hybrid DFT (HSE06) run on tetragonal Cs2RhF5 (space group P4/mmm) finished: magnetization M = 0.0 μB/atom
vdW-DF-cx run on tetragonal GaAl4N2P3 (space group I-4m2), +1% [001] uniaxial strain finished: E_strained − E_unstrained = 0.393 meV per atom, uniaxial tensile stress (negative in compression) = 0.738 GPa
GAM run on tetragonal Ba2OTe (space group P4/nmm), (001) in-plane biaxial strain of -1% finished: volume per atom = 34 Å³ per atom; vs lab value: unstrained Ba2OTe (P4/nmm): volume 31.49 Å³/atom (200 K, diffraction)
DFT (PBEsol) run on orthorhombic CsKMgPb (space group Ama2) finished: volume per atom = 43 Å³ per atom